Simulation summary

- NbNO (space group I4$_{1}$md): PBEsol computed lowest direct bandgap 1.418 eV [measured: NbNO (P21/c): optical gap = 2.1 eV (at an unstated temperature, on a film)]
- Cs$_{2}$FBr (space group R$\bar{3}$m): PBE computed lowest direct bandgap 4.311 eV
- ordered Na$_{0.6}$Li$_{0.4}$Cl (space group C2/m): AM05 computed lowest direct bandgap 5.378 eV
- w-boron nitride, +1.6% biaxial strain in (10$\bar{1}$0), no Poisson relaxation: HSE06@PBE computed lowest direct bandgap 9.797 eV [measured: BN (hexagonal (layered), P63/mmc): smallest direct gap = 6.42 eV (film, 300 K, photocurrent excitation spectroscopy)]
- SnSe, sheet, -2% biaxial strain in its plane: WC computed lowest direct bandgap 0.659 eV
- KSbSe$_{2}$ (space group P2/c): HSE06@PBE computed lowest direct bandgap 1.888 eV
- KSnAs (space group P63mc): GW (G0W0 from PBE) computed lowest direct bandgap 0.572 eV
- PbClI (space group F$\bar{4}$3m): HSE06@PBE computed lowest direct bandgap 3.620 eV